Computed values

1. Al1 As2 Ga2 P1 (I-4m2): PET-OMAD-S (machine-learned potential) lowest optical phonon frequency at Γ (imaginary shown as negative) 72.52 cm-1, directionally averaged lattice thermal conductivity κ_L at room temperature 31.54 W m⁻¹ K⁻¹, in-plane (⊥ c) lattice thermal conductivity at room temperature 34.95 W m⁻¹ K⁻¹, isotropic average of the lattice thermal conductivity tensor at room temperature in the absence of isotopic disorder 32.17 W m⁻¹ K⁻¹
2. scandium indium aluminum nitride ScIn2AlN4 (Cmmm), pressurized to 3 GPa: DFT-r2SCAN lowest optical phonon frequency at Γ (imaginary shown as negative) 104.1 cm-1
3. Ac1 Cu1 O1 Te1 (P4/nmm), -1% biaxial strain parallel to (001): DFT-r2SCAN ΔE vs. the undeformed cell 1.676 meV per atom, direction-averaged in-plane stress σ_ip (positive for tension) -1.241 GPa
4. cesium actinium lanthanum selenide Cs2AcLaSe4 (P2/m): SevenNet-l3i5 (machine-learned potential) (remark: without LO-TO splitting) highest Γ-point phonon frequency 132 cm-1
5. MgRhN (P4/mmm): r2SCAN+D3(BJ)-ATM cell volume per atom 12.1 Å^3/atom
6. zirconium titanium nitride ZrTiN2 (Pmma): DFT-HSE06 computed bandgap 0.00 eV
7. Ca3 Ge1 O1 (Imma): DFT-HSE06 computed bandgap 0.62 eV [experiment: band gap = 0.8 eV (powder, diffuse reflectance)]
8. intermetallic Hf4RhIn (P4/mmm), -2.4% biaxial strain parallel to (001): DFT-PBEsol (remark: without LO-TO splitting) highest Γ-point phonon frequency 166 cm-1
9. BaZrS3 (Cmmm): DFT-r2SCAN (remark: doubtful) orientationally averaged effective hole mass (harmonic average) 0.681 mₑ
10. K2HSCl (P21/m): DFT-r2SCAN lowest optical phonon frequency at Γ (imaginary shown as negative) 54.08 cm-1, average high-frequency dielectric constant 2.456, mean long-wavelength refractive index 1.567
11. potassium thallium oxide KTlO2 (P-3m1): PET-MAD-S 1.6 (machine-learned potential) lowest optical phonon frequency at Γ (imaginary shown as negative) 72.79 cm-1, directionally averaged lattice thermal conductivity κ_L at room temperature 5.454 W m⁻¹ K⁻¹, in-plane (⊥ c) lattice thermal conductivity at room temperature 5.555 W m⁻¹ K⁻¹, κ_L,c(300 K) 5.253 W m⁻¹ K⁻¹, isotropic average of the lattice thermal conductivity tensor at room temperature in the absence of isotopic disorder 5.467 W m⁻¹ K⁻¹
12. Rb2YBiTe4 (P2/m): vdW-DF-C09 cell volume per atom 37.1 Å^3/atom
13. intermetallic CrCu3 (Pm-3m): DFT-r2SCAN (remark: not the ground state) density of states N(E) averaged over approximately E_F ± 0.2 eV 0.414 states/eV per atom, Fermi-surface average of v_F 5.407 10⁵ m/s, spin polarization near E_F -16.74 %, highest spin moment of any atom 3.649 Bohr magnetons
14. Pb5 S1 Se3 Te1 (R3m): r2SCAN+SOC (remark: doubtful: it includes the strain energy of another functional's geometry) enthalpy of formation -0.53 eV per atom
15. zirconium rhodium germanide Zr2RhGe (P21/m): DFT-PBEsol Debye temperature Θ_D from the average sound velocity 324.8 K
16. C1 Si3 Sn4 (P3m1), +1.5% biaxial strain parallel to (0001): GFN1-xTB (tight binding) (remark: without LO-TO splitting) highest Γ-point phonon frequency 543 cm-1